DFT results

Calculations on a Cu dopant on an Au site (Cu_Au) (5-fold site) in orthorhombic strontium gold tin germanide (Sr2Au3Sn4Ge) [C222] (1 out of 9) with PET-OMat-S (machine-learned potential) yield a substitution energy of 0.6 eV.
Calculations on a neutral H interstitial in Sc6RuP2 [P31m] (27-atom cell) with HSE yield a density of states within about 0.4 eV of the Fermi level of 0.615 states/eV per atom.
Calculations on a Re dopant on a Hf site (Re_Hf) in 1T-hafnium disulfide (1 out of 9) with r2SCAN+rVV10 yield a net spin moment of the cell of 3 μB.
With GGA-PBEsol, we obtain for Ca substituting for Ba in cubic perovskite BaNbO3 [Pm-3m] (1 in 8) a substitution energy of 0.8 eV.
With r2SCAN+D4, we obtain for a Bi dopant on a Sb site (Bi_Sb) (site 2 of 3) in trigonal SbS [P-3m1] (1 out of 18) a computed gap between filled and empty levels of 0.000 eV.
Calculations on Nb3Te [Pm-3n] with HSEsol yield a density of states within about 0.4 eV of the Fermi level of 0.389 states/eV per atom.
Calculations on the (11-20) surface of PtNi3Al6 [P3m1] (8.1 Å film) with SG4 (remark: doubtful: it includes the strain energy of another functional's geometry) yield a surface energy of 1.9 J/m2.
With r²SCAN, we obtain for a hexagonal Hf4SbAs2P(11-20) slab [P-6m2] (9.4 Å thick film) a mean distance to the nearest neighbour of 2.614 Å, a distance between the film's outermost nuclei of 8.393 Å and a shortest distance between two atoms of 2.520 Å.
Calculations on monoclinic ZrTi2Pd3GeSi2 [Cm] with HSE yield an onset of strong absorption (10 per μm) of 1.865 eV, a reflectance at 589 nm of 56.29 %, a refractive index at 589 nm of 6.330, an extinction coefficient at 589 nm of 2.048, a refractive index at 193 nm of 1.883 and an extinction coefficient at 193 nm of 2.546.
Calculations on Y8C2Se3S [C2/m] with GGA-PBEsol yield a volume of 24 Å³/atom.
With r²SCAN, we obtain for a neutral Al vacancy (5-fold site) in CaCu2Al2 [P4/nmm] (30-atom cell) a mean outward shift of the defect site's first shell of neighbours of -0.234 Å and a largest shift of a host atom of 0.345 Å.
With PBEsol+SOC, we obtain for rock-salt indium nitride a computed gap between filled and empty levels of 0.000 eV.
Calculations on monoclinic Ti3Pt5Ag4 intermetallic [Cm] with GGA-PBEsol yield a mean distance from Pt to its 12 nearest neighbours of 2.812 Å and a mean distance from Ti to its 12 nearest neighbours of 2.829 Å.
Calculations on tetragonal YScVAsO8 [I-4m2] with LDA+U yield a computed band gap of 3.5 eV.
Calculations on the (101) surface of Y5NiAu4 [P4/mmm] (3.4 Å film) with AM05 (remark: doubtful: it includes the strain energy of another functional's geometry) yield a surface energy of 1.5 J/m2.
With SevenNet-0 (machine-learned potential), we obtain for a neutral Ta vacancy (site 3 of 5) in Ta5Nb3C2N2 [P3m1] (48-atom cell, from the pure elements) a formation energy of 2.1 eV.
Calculations on a (110)-oriented slab of CoFe intermetallic (t ≈ 8 Å, outermost Fe atoms replaced with Pt) with GGA-PBEsol yield a work function of 5.3 eV.
With GGA-PBEsol, we obtain for a monoclinic Ga4AlN3P2(100) slab [C2] (15.4 Å thick film) a computed band gap of 0.6 eV.
Calculations on a neutral O interstitial in RuRh4 [C2/m] (30-atom cell, Rh-rich) with HSE (remark: doubtful: it includes the strain energy of another functional's geometry) yield a formation energy of 0.8 eV.
With HSE06+D3(BJ), we obtain for a two-dimensional crystal of monoclinic niobium rhodium sulfide (Nb2RhS6) [C2/m] (1 ML) (remark: doubtful) a work function of 6.3 eV.
With MACE-MPA-0 (machine-learned potential), we obtain for tetragonal Y2NiIn intermetallic [P4/mmm] a formation energy of -0.4 eV/atom.
With OFR2, we obtain for a monoclinic Ga3N2P(100) slab [C2] (15.2 Å thick film) an electron affinity of 4.3 eV.
Calculations on orthorhombic GaAl2In3P3Sb3 [Pmm2] with PET-MAD-S 1.6 (machine-learned potential) yield a volume of 27 Å³/atom.
Calculations on a neutral Cr-on-Ti antisite defect (Cr_Ti) in rhombohedral copper titanium chromium sulfide (Cu2Ti3CrS8) [R-3m] (28-atom cell, chemical potentials of the pure elements) with r2SCAN+rVV10 (remark: not the ground state; doubtful: it includes the strain energy of another functional's geometry) yield a formation energy of 1.5 eV.
With MS-B86bl, we obtain for monoclinic chromium aluminum indium selenide (Cr2AlInSe6) [Cm] a largest spin moment on one atom of 3.103 μB.
With r2SCAN+rVV10, we obtain for a Zr dopant on a Ti site (Zr_Ti) in monoclinic titanium nickel telluride (TiNi2Te3) [P21/m] (1 out of 4) a substitution energy of -0.4 eV.
Calculations on Ti4As3 [I-43d] with DFT-LDA yield a density of states within about 0.4 eV of the Fermi level of 0.835 states/eV per atom.
Experiment gives bulk In0.75Ga0.25As (alloy, F-43m) a band gap of 0.57 eV (12 K, band-to-band photoluminescence peak). Calculations on the (11-20) surface of In3GaAs4 [P3m1] (6.3 Å film) with r²SCAN yield a computed smallest direct gap of 1.252 eV.
With optPBE-vdW, we obtain for an In dopant on a Zn site (In_Zn) in monoclinic Ca3Ni7Zn2 intermetallic [C2/m] (1 out of 6) a density of states within about 0.4 eV of the Fermi level of 0.760 states/eV per atom.
With AM05, we obtain for trigonal Ta4W2Mo3 intermetallic [P-3m1] a density of states within about 0.4 eV of the Fermi level of 0.637 states/eV per atom.
With r2SCAN+rVV10, we obtain for a S dopant on an O site (S_O) in anti-CdI2-type dititanium oxide (1 out of 9) a density of states within about 0.4 eV of the Fermi level of 0.392 states/eV per atom.
Calculations on hexagonal cesium tin antimonide (CsSnSb) [P63mc] with LAK yield a computed widest gap near the Fermi level of 0.406 eV and a computed gap between filled and empty levels of 0.406 eV.